Calculated properties

DFT-HSE06 run on Ba(O2)F3 (P-1) finished: max abs(m) in O atomic spheres = 0.39 Bohr magnetons, max abs(m) in F atomic spheres = 0.27 Bohr magnetons
DFT-HSE06 run on NiSO4·H2O (C2/c) finished: max abs(m) in Ni atomic spheres = 1.75 Bohr magnetons
DFT-HSE06 run on calcium bismuth oxide Ca2BiO4 (Fd-3m) finished: max abs(m) in O atomic spheres = 0.19 Bohr magnetons
DFT-HSE06 run on FeHP2O7 (P21/c) finished: max abs(m) in Fe atomic spheres = 4.06 Bohr magnetons
DFT-HSE06 run on VHCl4 (C2/c) finished: max abs(m) in V atomic spheres = 1.75 Bohr magnetons
DFT-HSE06 run on Na5Fe2(CO3)2(PO4)2 (Pm) finished: max abs(m) in Fe atomic spheres = 4.03 Bohr magnetons
DFT-HSE06 run on radium molybdenum oxide Ra4Mo3O10 (Immm) finished: max abs(m) in Mo atomic spheres = 1.10 Bohr magnetons
DFT-HSE06 run on sodium nickel neptunium oxide NaNi2NpO6 (R3) finished: max abs(m) in Ni atomic spheres = 1.69 Bohr magnetons
DFT-HSE06 run on Fe3O2(BO3) ludwigite (Pbam) finished: max abs(m) in Fe atomic spheres = 4.01 Bohr magnetons [expt.: Fe3O2(BO3) (low-temperature charge-ordered ludwigite, doubled c, Pnma): ordered moment 3.9 μB (for Fe, 10 K, neutron powder diffraction)]
DFT-HSE06 run on MnMoO3(SeO3)·H2O (P-1) finished: max abs(m) in Mn atomic spheres = 4.23 Bohr magnetons
DFT-HSE06 run on FeV(PO4)2 (P1) finished: max abs(m) in Fe atomic spheres = 4.01 Bohr magnetons, max abs(m) in V atomic spheres = 1.59 Bohr magnetons
DFT-HSE06 run on ZnFeIrO6 (P-31c) finished: max abs(m) in Fe atomic spheres = 3.40 Bohr magnetons, max abs(m) in Ir atomic spheres = 1.09 Bohr magnetons, max abs(m) in O atomic spheres = 0.33 Bohr magnetons
DFT-HSE06 run on BaSrCoWO6 (R3m) finished: max abs(m) in Co atomic spheres = 2.65 Bohr magnetons
DFT-HSE06 run on barium lanthanum platinum oxide Ba4LaPt3O12 (C2/m) finished: max abs(m) in Pt atomic spheres = 0.14 Bohr magnetons
DFT-HSE06 run on NaCoIO6 (P312) finished: max abs(m) in Co atomic spheres = 0.89 Bohr magnetons
DFT-HSE06 run on Cu2Mg3(PO4)3 (C2/c) finished: max abs(m) in Cu atomic spheres = 0.75 Bohr magnetons